(100)-oriented Co₃NiCu₃ surface (space group I4mm, no. 107), 5.0 Å thick film by EAM (force field) → surface energy 1.9 J/m2
HfSSe (space group C2/c), sheet, 1 layer by DFT-r2SCAN → ionization potential 6.2 eV
Li2O (space group Fm-3m), Be substituting for Li, 1 in 32 by DFT-r2SCAN (remark: doubtful: the moment doesn't fit the electron count, so bands are partly filled on this k-mesh) → computed widest gap near the Fermi level 5.615 eV, computed gap between filled and empty levels 0.000 eV [measured: undoped Li2O (Fm-3m): band gap = 8.0 eV]
(110)-oriented Ti₃Fe₂Pd surface (space group P4/mmm, no. 123), 4.1 Å thick film by DFT-PBEsol → work function 4.3 eV
Y5Sb3 (space group P63/mcm), neutral Sb vacancy, 32-atom cell, Sb-rich by r²SCAN+SOC (remark: doubtful: it includes the strain energy of another functional's geometry) → formation energy 4.4 eV
CaIrO3-type MgSiO₃, B dopant on a Si site, site fraction 1/12 by HISS → computed widest gap near the Fermi level 5.062 eV, computed gap between filled and empty levels 3.172 eV, net spin moment of the cell 1 μB, largest spin moment on one atom 0.724 μB [measured: undoped MgSiO3 (enstatite, Pbca): band gap = 8.8 eV (300 K, normal-incidence specular reflectance)]
high-temperature BaSiO₃, vanadium dopant on a Si site, site fraction 1/8 by DFT-HSE06 → computed widest gap near the Fermi level 3.528 eV, computed gap between filled and empty levels 3.528 eV, net spin moment of the cell 1 μB, largest spin moment on one atom 0.773 μB
Ti₆InBi (space group Pm3̄, no. 200) by r²SCAN+SOC → density of states within about 0.4 eV of the Fermi level 1.416 states/eV per atom